At the GW (G₀W₀@r²SCAN) level, Cd$_{2}$SeTe in Pmc2$_{1}$ shows a calculated largest spacing between adjacent energy levels near the Fermi level of 1.266 eV and a calculated E$_{LUMO}$ − E$_{HOMO}$ of 1.266 eV.
According to DFT-HSE06, wurtzite CdTe in P63mc has a calculated largest spacing between adjacent energy levels near the Fermi level of 1.617 eV and a calculated E$_{LUMO}$ − E$_{HOMO}$ of 1.617 eV. When CdTe (P63mc) is measured, the band gap is 1.47 eV (film, UV-Vis absorption).
At the DFT-HSE06 level, CrVO4-type InPO4 in Cmcm shows a calculated largest spacing between adjacent energy levels near the Fermi level of 4.480 eV and a calculated E$_{LUMO}$ − E$_{HOMO}$ of 4.480 eV. When InPO4 (Cmcm) is measured, the band gap is 4.5 eV (orthorhombic).
According to DFT-HSE06, I substituting for Se (site 3 of 3) in Cs2La2SSe3 in P3m1 (1 in 12) has a calculated largest spacing between adjacent energy levels near the Fermi level of 2.847 eV and a calculated E$_{LUMO}$ − E$_{HOMO}$ of 0.000 eV.